Simulation summary

LDA predicts that O8Ti3Zr [C2/m, monoclinic] has a computed smallest direct gap of 1.960 eV. As measured, unstrained LaO3Sc (Pnma) has a band gap of 6.0 eV (onset of optical conductivity). GGA-PBE predicts that orthorhombic LaO3Sc [Pnma, orthorhombic] (+2% biaxial strain parallel to (001)) has a computed smallest direct gap of 4.061 eV. LDA predicts that MoO12W3 [Pmm2, orthorhombic] (ε_biax = +1.5% in the (100) plane, all other strains zero) (remark: doubtful: the gap is so narrow that the bands may be crossed or inverted) has a computed smallest direct gap of 0.138 eV. As measured, ZnS (P63mc) has a band gap of 3.84 eV (6H). PBE0 gives 6H-ZnS [P63mc] (started as P63mc (form 2)) a computed smallest direct gap of 4.184 eV. In the lab, BN (hexagonal (layered), P63/mmc) shows a smallest direct gap of 6.42 eV (film, 300 K, photocurrent excitation spectroscopy). GGA-PBEsol gives w-BN [P63mc, hexagonal] (uniaxially strained by +1.5% along [0001], zero transverse strain) a computed smallest direct gap of 7.994 eV. When unstrained WO3 (P21/c) is measured, the smallest direct gap is 3.5 eV (direct optical gap, photoelectrochemical). HSE06@PBE gives WO3 [Cmcm] (+4.5% shear strain between [001] and [100]) a computed smallest direct gap of 3.003 eV. PBE0@PBE predicts that W4Se5Te3 [P3m1] has a computed smallest direct gap of 2.188 eV. GLLB-SC gives LiO6RbTa2 [R32, rhombohedral] a computed smallest direct gap of 4.657 eV. GW (G0W0@PBE) gives In4SSe2Te [P3m1, trigonal] a computed smallest direct gap of 0.795 eV. LDA gives YGe2SbTe5 [P3m1] (-1.5% biaxial strain in the (0001) plane) a computed smallest direct gap of 0.566 eV. GGA-PBEsol gives GaN4Sc3 [P-3m1, trigonal] a computed smallest direct gap of 1.472 eV. HSE06@PBE predicts that HfS7SeSn3 [P3m1, trigonal] (pressurized to 4.5 GPa) has a computed smallest direct gap of 1.869 eV. GW (G0W0@PBE) gives alpha-Mg3Sb2 a computed smallest direct gap of 1.672 eV. GGA-PBE gives Sr2HfSnO6 [P4/m] (on the lattice of Sr2HfPbO6) a computed smallest direct gap of 3.231 eV. rSCAN predicts that Al2LaO6Y [Fm-3m, cubic] has a computed smallest direct gap of 3.643 eV. As measured, MgO2Zn (alloy, P63mc) has a band gap of 4.5 eV (film). HSE06@PBE predicts that MgO2Zn [Cm, monoclinic] has a computed smallest direct gap of 3.580 eV. GW (G0W0@LDA) predicts that BaO2Pb [P4/mmm, tetragonal] has a computed smallest direct gap of 1.336 eV. When unstrained Mg2SiO4 (Pnma) is measured, the optical gap is 8.4 eV (optical absorption and reflectivity). HSE06@PBE gives Mg2SiO4 [P-3m1] (+1% uniaxial strain along [0001]) a computed smallest direct gap of 6.533 eV. HSE06 gives KLaO6TiZr [P2/m, monoclinic] (pressurized to 1.5 GPa) a computed smallest direct gap of 3.981 eV. HSE06@PBE gives I6Pb2Sn [P-3m1, trigonal] (+3% biaxial strain parallel to (0001)) a computed smallest direct gap of 2.521 eV. HSE06@PBE predicts that PbSb2O6-type O6Sb2Sr (+1.5% biaxial strain parallel to (0001)) has a computed smallest direct gap of 4.359 eV. LDA (VWN) gives a sheet of BP a computed smallest direct gap of 0.829 eV. As measured, O9Te2V2 (Fdd2) has an optical gap of 2.0 eV (roughly, from the cutoff near 620 nm, at an unstated temperature, by optical transmission, on a single crystal). GGA-PBE gives O9Te2V2 [Fdd2, orthorhombic] a computed smallest direct gap of 2.115 eV. LDA gives CrLiO4Ti [Imma, orthorhombic] (+2.4% biaxial strain parallel to (010)) a computed smallest direct gap of 0.905 eV.